DFT results

As measured, CuAlO2 (R-3m) has an electronic permittivity of 5.1 (single crystal, in the basal plane, fit to refractive-index dispersion from interference fringes). PBEsol predicts that 2H-copper aluminum dioxide has a lowest zone-center optical phonon frequency (negative if imaginary) of 75.09 cm^-1, a ⟨ε∞⟩ of 5.737, a direction-averaged n(0) of 2.395 and a birefringence n∥ − n⊥ relative to the optic axis of -0.362. PBEsol predicts that Ti₄Co₃Cu (space group Pmmm, #47) (shear strain of +1.5% between the [100] and [010] directions) has a lowest zone-center optical phonon frequency (negative if imaginary) of -42.62 cm^-1.